How well do first-principles methods describe Mn3O2(BO3) (Pbam)?

Volume: calculated: r2SCAN+U 10.32 Å³/atom | measured: 9.74 Å³/atom (diffraction)